Calculated properties

- MnCoIr [Imma]: SevenNet-l3i5 (machine-learned potential) (remark: not the ground state) lowest optical phonon frequency at Γ (imaginary shown as negative) -83.44 cm^-1
- Pt3Sb [I4/mmm, No. 139]: DFT-PBE (remark: doubtful) density of states within about 0.2 eV of the Fermi energy 0.185 states/eV per atom
- Mg2Zn3O5 [R3m, No. 160]: LAK theoretical energy band gap 2.04 eV [observed: Zn0.6Mg0.4O (alloy, wurtzite, P63mc): optical gap = 4.35 eV (film, 298 K, approximate, excitonic absorption edge, barrier layers, optical transmittance)]
- LiTlCl3 [Fm-3m, No. 225]: MACE-MPA-0 (machine-learned potential) (remark: without LO-TO splitting) ω_max(Γ) 229 cm^-1
- NbP [P-6m2], +0.5% biaxial strain in the (0001) plane: SCAN theoretical energy band gap 0.00 eV [observed: unstrained NbP (non-centrosymmetric tetragonal, I41md): band gap = 0 eV (metallic, no gap)]
- FeCo2Te4 [C2/m, No. 12], under 2.5 GPa: r2SCAN+rVV10 total magnetic moment per atom 0.35 Bohr magnetons per atom
- PbTiS3 [Pm-3m, No. 221]: DFT-PBE V/N 21.8 Å³ per atom
- WMoSe2Te2 [P-6m2]: DFT (LDA) theoretical smallest direct gap 0.608 eV
- CoFe [Cm, No. 8], +2.4% strain along the [100] axis, no transverse cell relaxation: MACE-MPA-0 (machine-learned potential) energy difference ΔE with respect to the unstrained lattice 6.113 meV atom⁻¹, stress along the uniaxial loading direction (positive for tension) 6.895 GPa
- LaCuTa2O7 [I-4m2, No. 119]: DFT-PBE (remark: doubtful) density of states within about 0.4 eV of the Fermi energy 0.144 states/eV per atom
- Cu2InGaO4 [P2/m, No. 10], under uniaxial strain of -1% in the [100] direction: DFT (r2SCAN) (remark: doubtful) reciprocal of the direction-averaged inverse hole effective mass 1.061 mₑ
- TaNbO4 [Pmmm, No. 47]: DFT-PBEsol density of states within about 0.4 eV of the Fermi energy 0.430 states/eV per atom
- LiInIr4O8 [F-43m, No. 216]: DFT (r2SCAN) (remark: doubtful: it includes the strain energy of another functional's geometry) heat of formation -0.94 eV per atom
- MgAg2VF7 [Imma, No. 74]: PBE+U V/N 13.9 Å³ per atom
- In3GaP4 [P-43m, No. 215]: PET-OMat-S (machine-learned potential) heat of formation -0.27 eV per atom
- GeTeO4 [Cmmm, No. 65]: DFT-PBEsol longest Ge–X distance (X = first-shell neighbor) 1.966 Å